Calculated properties

SOGGA run on Cd3Zn2S4Se [Imm2] finished: density of states within about 0.2 eV of the Fermi level = 0.188 states/eV per atom
HSE06+D3 run on C7H8As2O2 [Cc] finished: electron effective mass = 0.73 electron masses
PET-OMat-S (machine-learned potential) run on Hf3Rh [Pm-3n] (remark: without LO-TO splitting) finished: highest zone-center phonon = 207 cm⁻¹
PBEsol run on NbMnPd6 [P4/mmm], at 10 GPa finished: bulk modulus = 251 GPa
vdW-DF3-opt2 run on cadmium oxide (CdO) [P63mc, no. 186] finished: volume = 16.6 Å³ per atom; vs experimental value: CdO (Fm-3m): volume = 12.94 Å³/atom (diffraction)
rev-vdW-DF2 run on Cd2 Se1 Te1 [Amm2, no. 38] finished: density of states within about 0.2 eV of the Fermi level = 0.258 states/eV per atom, mean Fermi velocity = 4.811 10⁵ m/s
PBEsol run on F6 Rb3 Sb1 [R3, no. 146] finished: calculated smallest direct gap = 4.356 eV
LDA run on Mn1 Mo1 O6 Sc2 [R3, no. 146] (remark: doubtful: it includes the strain energy of another functional's geometry) finished: formation energy = -2.96 eV per atom
PBEsol run on barium hexafluorozirconate (BaZrF6) [Fm-3m, no. 225], -2.25% (110) biaxial strain, out-of-plane dimension fixed finished: onset of strong absorption (10 per μm) = 7.564 eV, reflectance at 589 nm = 3.345 %, refractive index at 589 nm = 1.448, extinction coefficient at 589 nm = 0.000, refractive index at 193 nm = 1.660, extinction coefficient at 193 nm = 0.000
r2SCAN run on Na5TlFeO4 [Cc] finished: largest spin moment on one atom = 3.490 μB
vdW-DF2 run on NaLiCa2I6 [R3] (remark: doubtful: it includes the strain energy of another functional's geometry) finished: formation energy = -1.80 eV per atom
HSE06 run on Al6 Co2 Ir1 Rh2 Ru1 [Pmm2, no. 25], 17% unlike-species pairs, Pmm2 ordering finished: calculated band gap = 0.00 eV
evGW0@r2SCAN run on Ge5 Si3 [R3m, no. 160], +3% (0001) biaxial strain, out-of-plane dimension fixed finished: calculated band gap = 0.72 eV
PBEsol+D3(BJ) run on rhombohedral bismuth, ε_[11-20] = -0.75%, uniaxial (remark: doubtful: the k-mesh, or the interpolation on it, may be too coarse) finished: density of states within about 0.2 eV of the Fermi level = 0.111 states/eV per atom
PBEsol run on L12 Fe3Ga, ε_[111] = -1.5%, uniaxial finished: magnetic moment = 1.70 μB per atom
r2SCAN run on Pb7 Si2 Sn7 [P3m1, no. 156] finished: volume = 35.9 Å³ per atom
SOGGA run on Cu4 Ni5 Rh1 [P4/mmm, no. 123] (remark: doubtful) finished: spin polarisation near the Fermi level = -14.17 %
MS0 run on Ag5Al6 [Immm], at 4.5 GPa finished: density of states within about 0.4 eV of the Fermi level = 0.290 states/eV per atom
SevenNet-l3i5 (machine-learned potential) run on Ba3 F1 In1 O4 [I4/mcm, no. 140] finished: lowest optical phonon at the zone centre (negative if imaginary) = -61.20 cm⁻¹
PBEsol run on Ba2 Cd1 Zn7 [P-4m2, no. 115], ε_[110] = +2%, uniaxial finished: volume = 21.9 Å³ per atom
HSE06 run on C3 Si4 Sn5 [Pm, no. 6] finished: calculated band gap = 0.00 eV
r2SCAN run on Mo [Fd-3m] finished: calculated band gap = 0.00 eV; vs experimental value: Mo (Im-3m): band gap = 0 eV (a metal, no gap)
r2SCAN run on Pb3 S1 Se1 Te1 [C2/m, no. 12], biaxially strained by +2.4% in the (100) plane (remark: doubtful) finished: hole mass (harmonic mean over directions) = 0.159 m_e
PBEsol+SOC run on Au1 Ca6 Pt2 [P-31m, no. 162], at the lattice parameters of Sr6Pt2Au finished: calculated band gap = 0.00 eV